First-principles data

PBEsol run on tetragonal Co₂Al₃ in I4/mmm finished: calculated band gap E_g = 0.00 eV
r2SCAN run on monoclinic Cs₂LiAg₃F₆ in C2 finished: m_e* = 0.53 mₑ
PBEsol run on tetragonal Pd₂AgAl in P4/mmm finished: Debye temperature derived from elastic moduli = 327.7 K
HSE06 run on tetragonal Sc₂NiAg in P4/mmm finished: C13 = 77.80 GPa, C33 = 117.1 GPa, C44 = 43.66 GPa, Poisson's ratio (Voigt–Reuss–Hill average) = 0.324, longitudinal wave velocity of the polycrystalline aggregate = 4.956 km s⁻¹, transverse wave speed c_T in a polycrystalline solid = 2.531 km s⁻¹
SevenNet-l3i5 (machine-learned potential) run on tetragonal Ag₈Al in I4/mmm, -1.5% biaxial strain in the (110) plane (remark: without LO-TO splitting) finished: ω_max(Γ) = 174 cm⁻¹
r2SCAN run on tetragonal Ag₂AlBS₄ in I-4, -0.75% biaxial strain in the (001) plane finished: mean atomic volume = 18.6 Å³/atom
LDA run on C54 titanium disilicide in Fddd, -2.4% biaxial strain in the (001) plane finished: DOS near E_F (about ±0.2 eV) = 0.371 states/eV per atom
r2SCAN run on tetragonal LaMn₂AlGaB in P4mm (remark: doubtful) finished: C44 = 75.43 GPa, Poisson's ratio (Voigt–Reuss–Hill average) = 0.200, longitudinal wave velocity of the polycrystalline aggregate = 5.608 km s⁻¹, transverse wave speed c_T in a polycrystalline solid = 3.433 km s⁻¹, Debye temperature derived from elastic moduli = 440.9 K
PET-OMat-S (machine-learned potential) run on half-Heusler ErPdBi finished: mean atomic volume = 25.0 Å³/atom
PBEsol run on tetragonal CeScSi in I4/mmm, -3% biaxial strain in the (001) plane finished: magnetic moment = 0.30 μB per atom
r2SCAN0 run on wurtzite InP in P63mc finished: calculated E_g^dir = 2.331 eV [expt.: InP (P63mc): band gap 1.42 eV (nanostructure, 300 K, photoluminescence)]
PBEsol+D3(BJ) run on orthorhombic GaB₃N₂Sb₂ in Imm2 (remark: doubtful: it includes the strain energy of another functional's geometry) finished: E_f = 0.43 eV atom⁻¹
TPSS run on tetragonal Ti₂Bi in I4/mmm, +2% biaxial strain in the (100) plane finished: DOS near E_F (about ±0.2 eV) = 1.244 states/eV per atom
r2SCAN run on orthorhombic Ba₂GaSi in Amm2 (remark: doubtful: two programs disagree under PBEsol) finished: mean atomic volume = 33.8 Å³/atom
r2SCAN+D3(BJ) run on hexagonal WSe₂ (tungsten(IV) selenide) in P6₃mc finished: calculated E_g^dir = 1.650 eV [expt.: WSe2 (2H, P63/mmc): smallest direct gap 1.73 eV]
PET-OMAD-S (machine-learned potential) run on TiPdSi in P-6m2 finished: C44 = 69.22 GPa, highest zone-center phonon frequency of the computed cell = 354.4 cm⁻¹, Poisson's ratio (Voigt–Reuss–Hill average) = 0.330, longitudinal wave velocity of the polycrystalline aggregate = 5.835 km s⁻¹, transverse wave speed c_T in a polycrystalline solid = 2.937 km s⁻¹, Debye temperature derived from elastic moduli = 402.7 K
rVV10 run on hexagonal ordered NbSe₁.₅Te₀.₅ in P-6m2 finished: minimum optical phonon frequency ω_min at the Γ point (imaginary modes negative) = 11.20 cm⁻¹
LDA run on orthorhombic TaZrMo₂P₄ in Pmm2, on the lattice of TaNbMo2P4 finished: DOS near E_F (about ±0.2 eV) = 0.328 states/eV per atom
HSE06 run on rhombohedral MgHfN₂ in R-3m finished: calculated band gap E_g = 2.22 eV
HSE06 run on monoclinic Mg₂Pd₃Sb in C2/m finished: calculated band gap E_g = 0.00 eV
MACE-MPA-0+D3(BJ) (machine-learned potential) run on rhombohedral YTlSe₃ in R3m finished: E_f = -1.02 eV atom⁻¹
PBEsol run on Ba3Sb2 in P-3m1 (remark: doubtful: the gap is so narrow that the bands may be inverted) finished: orientationally averaged effective hole mass (harmonic average) = 0.235 mₑ
r2SCAN+D3(BJ) run on orthorhombic CaAuAgSiGe in C222₁ finished: calculated band gap E_g = 0.00 eV
r2SCAN+D3(BJ) run on rhombohedral LaH₂I in R-3m, +1.5% shear strain between [11-20] and [1-100] finished: mean NN distance = 2.601 Å, minimum first-shell coordination distance d_min of H = 2.368 Å, largest H–ligand distance in the first coordination shell = 2.784 Å